tetragonal ordered HgSe0.5S0.5 in P-4m2 was studied in rSCAN, where its E_form equals -0.28 eV atom⁻¹. Within optPBE-vdW, monoclinic CaIrCoSi2 in C2 (remark: doubtful: it includes the strain energy of another functional's geometry) is found to have an E_form of -0.75 eV atom⁻¹. orthorhombic Zn2CdS3 in Cmc2_1 was studied in HSE06 hybrid DFT, where its E_form equals -0.91 eV atom⁻¹. VCrB2 in P-1 was studied in DFT-LDA (remark: doubtful: it includes the strain energy of another functional's geometry), where its E_form equals -0.76 eV atom⁻¹. rhombohedral Ta2MoCo9 in R3m was studied in revTPSS (remark: doubtful: it includes the strain energy of another functional's geometry), where its E_form equals -0.17 eV atom⁻¹. tetragonal FePd3 in I4/mmm was studied in MACE-MPA-0 (machine-learned potential), where its E_form equals -0.10 eV atom⁻¹. Experimentally, FePd3 (Pm-3m) has a formation enthalpy of -63.99 kJ/mol (high-temperature direct synthesis calorimetry). rhombohedral Al5B2P2As5 in R3m was studied in DFT (PBEsol), where its E_form equals -0.17 eV atom⁻¹. cubic Laves phase UMn2 was studied in DFT-LDA (remark: doubtful: it includes the strain energy of another functional's geometry), where its E_form equals 0.01 eV atom⁻¹. MgNbCu4 in F-43m was studied in r2SCAN meta-GGA, where its E_form equals 0.08 eV atom⁻¹. tetragonal YMn2SnSi in I4mm was studied in MACE-MPA-0 (machine-learned potential) (remark: not the ground state), where its E_form equals -0.38 eV atom⁻¹. Within rMS-RPBEl, tetragonal TiNi6Pb in P4/mmm is found to have an E_form of -0.17 eV atom⁻¹. Within rVV10, Sn3TiSSe7 in Cm is found to have an E_form of -0.50 eV atom⁻¹. NbAuMg in P63/mmc was studied in AM05, where its E_form equals -0.09 eV atom⁻¹. rhombohedral CoCrH6 in R-3 was studied in RPA@r2SCAN, where its E_form equals 0.28 eV atom⁻¹. Within OFR2, trigonal In2B2N3As in P3m1 (remark: doubtful: it includes the strain energy of another functional's geometry) is found to have an E_form of 0.03 eV atom⁻¹. Within DFT (PBEsol), orthorhombic In4GaScP6 in Pmm2 is found to have an E_form of -0.33 eV atom⁻¹. Within WC, monoclinic TiTa2W4 in C2/m (remark: doubtful: it includes the strain energy of another functional's geometry) is found to have an E_form of -0.06 eV atom⁻¹. Within DFT-LDA, monoclinic Ge2SnCl7F in Cm (remark: doubtful: it includes the strain energy of another functional's geometry) is found to have an E_form of -1.18 eV atom⁻¹. orthorhombic KCN in Pmmn was studied in DFT (PBEsol), where its E_form equals -0.23 eV atom⁻¹. In the lab, KCN (Fm-3m) shows a formation enthalpy of -26.9 kcal/mol (298 K). Within HSE06 hybrid DFT, trigonal Ga3B3As4Bi2 in P3m1 (remark: doubtful: it includes the strain energy of another functional's geometry) is found to have an E_form of 0.11 eV atom⁻¹. Within optPBE-vdW, rhombohedral HfW2Si2C5 in R3m is found to have an E_form of 0.18 eV atom⁻¹. Within SevenNet-0 (machine-learned potential), cubic Sc4Bi3Se in Pm-3m (Immm ordering, 50% unlike pairs) is found to have an E_form of -0.91 eV atom⁻¹. cubic RuPtAgAl in F-43m was studied in PET-OMat-S (machine-learned potential), where its E_form equals -0.03 eV atom⁻¹. Within DFT (PBEsol), Zr2C in P-3m1 is found to have an E_form of -0.65 eV atom⁻¹.